{"compound": "Sr4GeTeI2", "space_group": "P2/m, No. 10", "system": "neutral iodine monovacancy (VI) (site 1 of 2), 32-atom cell", "method": "GGA-PBEsol", "net spin moment of the cell [μB]": 0.972, "largest spin moment on one atom [μB]": 0.025}
{"compound": "SrIn2N2", "space_group": "P63/mmc", "system": "(11-20) surface, 7.0 Å film", "method": "HSE06 hybrid DFT", "theoretical smallest direct gap [eV]": 0.999}
{"compound": "Cu2As2ClF9", "space_group": "P1, No. 1", "system": "close pair", "method": "r²SCAN+D3(BJ)", "remark": "not the ground state", "lattice constant a [Å]": 7.358, "lattice constant b [Å]": 8.204, "lattice constant c [Å]": 8.046, "shortest distance between the two Cl atoms [Å]": 3.079}
{"compound": "MnBaP2Se8", "space_group": "P-3, No. 147", "system": "(10-10) face, 10.5 Å film", "method": "PBEsol+DMFT", "largest lasting moment of a d shell in the paramagnet [μB]": 3.548, "largest instantaneous moment of a d shell [μB]": 3.746}
{"compound": "Sn3Zn6Ba2", "space_group": "P31m, No. 157", "system": "lanthanum-on-barium substitution (LaBa), 1 in 6", "method": "r2SCAN meta-GGA", "density of states within about 0.4 eV of the Fermi level [states/eV per atom]": 0.231}
{"compound": "Ti3Rh2In3", "space_group": "P-62m", "system": "neutral In vacancy, 24-atom cell", "method": "r2SCAN meta-GGA", "mean outward shift of the defect site's first shell of neighbours [Å]": -0.015, "largest shift of a host atom [Å]": 0.120}
{"compound": "Tl2SrAsP", "space_group": "P1, No. 1", "method": "GGA-PBEsol", "energy of mixing from SrTl2As2 and SrTl2P2 in the R-3m structure [meV/atom]": 2.513}
{"compound": "YLaNa2Se4", "space_group": "P2/m, No. 10", "system": "neutral lanthanum antisite on the yttrium site (LaY), 32-atom cell, from the pure elements", "method": "HSE06 hybrid DFT", "remark": "doubtful: it includes the strain energy of another functional's geometry", "formation energy [eV]": -0.12}
{"compound": "Ga9AgY2", "space_group": "P4/mmm, No. 123", "system": "neutral hydrogen interstitial (H_i), 24-atom cell, from the pure elements", "method": "GGA-PBEsol", "formation energy [eV]": 0.35}
{"compound": "wurtzite HgSe", "space_group": "P63mc, No. 186", "method": "GGA-PBEsol", "elastic constant C44 [GPa]": 11.69, "Poisson's ratio (Hill average)": 0.376, "longitudinal speed of sound in a polycrystal [km/s]": 2.946, "transverse speed of sound in a polycrystal [km/s]": 1.315, "elastic Debye temperature [K]": 143.7, "experiment": "HgSe (F-43m): Poisson's ratio 0.361 (isotropic average of measured elastic constants); HgSe (sphalerite, F-43m): Debye temperature 153 K (0 K)"}
{"compound": "PtTi10Sb5", "space_group": "I422, No. 97", "system": "neutral titanium antisite on the antimony site (TiSb) (next to 10 Ti), 32-atom cell, from the pure elements", "method": "GGA-PBEsol", "formation energy [eV]": 2.18}
{"compound": "Cd6SSe2Te3", "space_group": "Pmm2", "system": "Sb substituting for Se, 1 in 4", "method": "HSE06 hybrid DFT", "theoretical widest gap near the Fermi level [eV]": 0.498, "theoretical gap between filled and empty levels [eV]": 0.000, "net spin moment of the cell [μB]": 1, "largest spin moment on one atom [μB]": 0.316}
{"compound": "Al2FeRu", "space_group": "Fm-3m, No. 225", "system": "(110) face, 4.1 Å film", "method": "PBEsol+SOC", "density of states within about 0.2 eV of the Fermi level [states/eV per atom]": 1.125, "largest spin moment on one atom [μB]": 2.401, "largest orbital moment on one atom, in size [μB]": 0.086}
{"compound": "RhTiGe", "space_group": "P63/mmc, No. 194", "system": "(11-20) face, 8.6 Å film", "method": "PET-OMAD-S (machine-learned potential)", "surface energy [J/m²]": 1.82}
{"compound": "Zr6Hf2AsP7", "space_group": "P4/mmm, No. 123", "system": "far pair", "method": "GGA-PBEsol", "density of states within about 0.4 eV of the Fermi level [states/eV per atom]": 0.439, "interaction energy of the pair (negative for attraction) [eV]": 0.080}
{"compound": "MnFe4PtNi4", "space_group": "P4mm", "system": "(110) surface, 5.4 Å film", "method": "GGA-PBEsol", "work function [eV]": 4.83}
{"compound": "MoAlZrN3", "space_group": "I4mm, No. 107", "system": "(110) face, 6.5 Å film", "method": "r2SCAN meta-GGA", "work function [eV]": 2.98}
{"compound": "Nb3Al5", "space_group": "P4/mmm", "system": "Ge substituting for Al (next to 6 Al and 6 Nb), 1 in 20", "method": "HSE06 hybrid DFT", "density of states within about 0.4 eV of the Fermi level [states/eV per atom]": 0.354}
{"compound": "RbCrCl3", "space_group": "C2/c", "method": "DFT-LDA", "remark": "not the ground state", "largest spin moment on one atom [μB]": 4.027}
{"compound": "Ag5Al2", "space_group": "I4/mmm", "system": "(110) surface, 6.5 Å film", "method": "PET-MAD-S 1.6 (machine-learned potential)", "surface energy [J/m²]": 0.99}
{"compound": "SnGaMg5", "space_group": "P4/mmm, No. 123", "method": "HSE06 hybrid DFT", "remark": "doubtful", "density of states within about 0.4 eV of the Fermi level [states/eV per atom]": 0.229}
{"compound": "Zn4AgBa5", "space_group": "P4/mmm, No. 123", "system": "(101) face, 11.8 Å film", "method": "HSEsol", "density of states within about 0.2 eV of the Fermi level [states/eV per atom]": 0.719}
{"compound": "TlCo2Se2", "space_group": "I4/mmm, No. 139", "system": "(101) face, 10.9 Å film", "method": "HSE06 hybrid DFT", "remark": "doubtful", "work function [eV]": 4.95}
{"compound": "ordered ScSe0.8S0.2", "space_group": "I4/m, No. 87", "system": "tellurium-on-selenium substitution (TeSe), 1 in 12", "method": "r2SCAN meta-GGA", "density of states within about 0.4 eV of the Fermi level [states/eV per atom]": 0.493}
{"compound": "Rh3MnSc2", "space_group": "Cmmm, No. 65", "method": "MACE-MPA-0 (machine-learned potential)", "volume [Å³ per atom]": 15.7}
{"compound": "Ni4AgS8", "space_group": "F-43m", "system": "(001) surface, 9.6 Å film", "method": "r2SCAN meta-GGA", "theoretical band gap [eV]": 0.00}
{"compound": "CoFeTaTi", "space_group": "F-43m, No. 216", "system": "neutral tantalum antisite on the cobalt site (TaCo), 32-atom cell, from the pure elements", "method": "r2SCAN meta-GGA", "formation energy [eV]": 1.57}
{"compound": "CuSbTe", "space_group": "P213, No. 198", "system": "bromine-on-tellurium substitution (BrTe), 1 in 8", "method": "GGA-PBEsol", "substitution energy [eV]": 0.02}
{"compound": "V2BeO6", "space_group": "C2, No. 5", "method": "HSE06 hybrid DFT", "lattice constant a [Å]": 9.277, "lattice constant b [Å]": 3.653, "lattice constant c [Å]": 6.361}
{"compound": "Co5MnGe3", "space_group": "P63/mcm, No. 193", "system": "zinc-on-cobalt substitution (ZnCo) (11-fold site), 1 in 20", "method": "r2SCAN meta-GGA", "remark": "not the ground state", "lattice constant a [Å]": 7.016, "mean distance from the doped site to its 11 nearest neighbours [Å]": 2.581}
{"compound": "LiTiTe2", "space_group": "P-3m1", "system": "(10-10) surface, 10.1 Å film", "method": "BEEF-vdW", "density of states within about 0.2 eV of the Fermi level [states/eV per atom]": 0.419, "spin polarisation near the Fermi level [%]": 84.24, "largest spin moment on one atom [μB]": 1.152}
{"compound": "CdMgSSe", "space_group": "Pm, No. 6", "system": "(010) face, 14.6 Å film", "method": "HSE12", "ionization potential [eV]": 6.84}